| compound | space group | case | method | remark | result | experiment |
|---|---|---|---|---|---|---|
| BaFe2O3(OH)2·7H2O | P-1 | - | r²SCAN+U+rVV10 | - | volume 9.3 Å³ per atom | - |
| ZrB3 | P-31m, no. 162 | - | r2SCAN meta-GGA | - | magnetic moment 0.00 μB per atom | - |
| VCoP | Pnma, no. 62 | double counting: fixed, kelvin: 600 | PBEsol+DMFT at 600 K with a fixed double counting | - | magnetic ions' share of the states at the poorer edge of the gap by DMFT, taken as 0 if there is no gap or a wide band sets it 0.00 % | - |
| FeSiP3O11 | R-3c, no. 167 | - | r²SCAN+U | - | formation energy -2.47 eV per atom | - |
| BeMnO2 | P3121, no. 152 | - | PBEsol+DMFT at 600 K, paramagnetic | - | largest instantaneous local moment along one axis by DMFT 4.87 μB; paramagnet's largest lasting local moment along one axis by DMFT 4.86 μB; gap of the paramagnet by DMFT 4.7 eV | - |
| CsFeO2 | Cmce, no. 64 | - | HSE06 hybrid DFT | - | largest atomic moment 3.68 μB; magnetisation 0.00 T; lead of parallel spins over the best other order -239 meV per magnetic atom | CsFeO2 (Pbca): ordered moment = 3.9 μB (for Fe, neutron powder diffraction) |
| CsRb2In6 | P4/mmm, no. 123 | - | r2SCAN meta-GGA | - | volume 43.5 Å³ per atom | - |
| SrMn3O4 | Cc, no. 9 | - | r²SCAN+U | - | density 4.67 g/cm³; energy above competing phases 109 meV/atom | - |
| La4YTi4N10 | Cm, no. 8 | - | r2SCAN meta-GGA | - | volume 14.4 Å³ per atom | - |
| FeCu | P4/mmm, no. 123 | - | r²SCAN with spin-orbit coupling in second variation | - | orbital moment of the most magnetic atom in r2SCAN 0.047 μB | - |
| Sr2MnWO6 | P21/c, no. 14 | - | HSE06 hybrid DFT | - | formation energy -2.61 eV per atom | - |
| La3Mg4Sb5O21 | P1, no. 1 | - | r2SCAN meta-GGA | - | formation energy -2.47 eV per atom | - |
| Y2ZrBi2Se | P63/mmc, no. 194 | - | r2SCAN meta-GGA | the magnetic order is undecided | largest atomic moment 0.47 μB; magnetisation 0.06 T; size of the spin polarisation at Fermi level 19 %; lead of parallel spins over the best other order 1 meV per magnetic atom | - |
| (001)-oriented Nb8V10Sn5SbH2 surface | Pmmm, no. 47 | - | GGA-PBEsol | - | surface energy 1.66 J/m² | - |
| TiMn2C | I4/mmm, no. 139 | - | r2SCAN meta-GGA | - | shear modulus 112 GPa; Young's modulus 259 GPa | - |
| Mo2S7 | P3 | - | r²SCAN+rVV10 | - | density 3.82 g/cm³; energy above competing phases 37 meV/atom; cohesive energy 4.35 eV/atom | - |